Computed values

| crystal | space group | theory | remark | volume [Å³/atom] | experiment |
|---|---|---|---|---|---|
| mackinawite (FeS) | P4/nmm | LDA | - | 15 | volume 16.98 Å³/atom (diffraction) |
| Sn3Si2C | I-4m2 | PBE | - | 24 | - |
| Mg2Cd4S3Se3 | P3m1 | PBEsol | - | 26 | - |
| alpha-BiB3O6 | C2 | PBE | doubtful: it relaxed to a cell whose proportions differ from the given one's by over 8% | 12 | volume 11.13 Å³/atom (diffraction) |
| antiperovskite CdCNi3 | Pm-3m | PBE | - | 12 | - |
| DyAlO3 (dysprosium aluminate) | R-3c | PBE | - | 10 | - |
| TiSiO4 (titanium orthosilicate) | F-43m | r²SCAN | - | 21 | - |
| NiTmCsTe3 | Cmcm | PBE | - | 35 | - |